At the r2SCAN meta-GGA level, the neutral Va(O) defect (site 1 of 2) in LiRuO₃ (C2/m, monoclinic) (30-atom host supercell) shows a density of states within about 0.4 eV of the Fermi level of 0.497 states/eV per atom.

At the DFT (PBEsol) level, MgPb₃S₂Se₂ (R3̄m, rhombohedral) shows a volume of 24.9 Å³/atom.

According to HSE06 hybrid DFT, the Zn(V) defect in A15 V₃Pd (Pm3̄n, cubic) (1-in-24 replacement) (remark: doubtful: it includes the strain energy of another functional's geometry) has a substitution energy of -0.04 eV.

At the HSEsol level, a (010)-oriented HfRuSi surface (Pnma, orthorhombic) (6.1 Å thick film) shows a density of states within about 0.2 eV of the Fermi level of 0.428 states/eV per atom.

According to HSEsol, a neutral Si-on-Ge antisite in Zr2Ti2GeSi (P4mm) (24-atom cell) has a density of states within about 0.4 eV of the Fermi level of 0.632 states/eV per atom.

At the r2SCAN meta-GGA level, a (100) film of FeSb2O6 (about 9 Å thick, with Se for the outermost O) shows a density of states within about 0.2 eV of the Fermi level of 0.215 states/eV per atom, a spin polarisation near the Fermi level of -82.03 % and a largest spin moment on one atom of 3.718 μB.

At the DFT (PBEsol) level, Ba₃Mg₂As₄ (C2/m, monoclinic) shows a volume of 28.7 Å³/atom.

At the DFT (PBEsol) level, a (101)-oriented Nb₅Te₄ surface (I4/m, tetragonal) (6.8 Å thick film) shows a work function of 3.93 eV.

At the r2SCAN meta-GGA level, In₃Ga₃N₅As (Cm, monoclinic) shows a density of states within about 0.4 eV of the Fermi level of 0.070 states/eV per atom.

According to DFT (PBEsol), the (001) surface of Tl2WCl4Br2 (C2/m) (11.4 Å film) has a mean distance to the nearest neighbour of 2.574 Å, a distance between the film's outermost nuclei of 8.688 Å and a shortest distance between two atoms of 2.339 Å.

Measurements on Ca3GeO (Imma) find a band gap of 0.8 eV (powder, diffuse reflectance). According to r2SCAN+D3(BJ)-ATM, cubic inverse perovskite Ca₃GeO has a computed widest gap near the Fermi level of 0.221 eV and a computed gap between filled and empty levels of 0.221 eV.

According to optB88-vdW, the Au(Ir) defect in RuIr₂Si₂ (P3̄m1, trigonal) (1-in-12 replacement) (remark: doubtful: it includes the strain energy of another functional's geometry) has a substitution energy of 0.70 eV.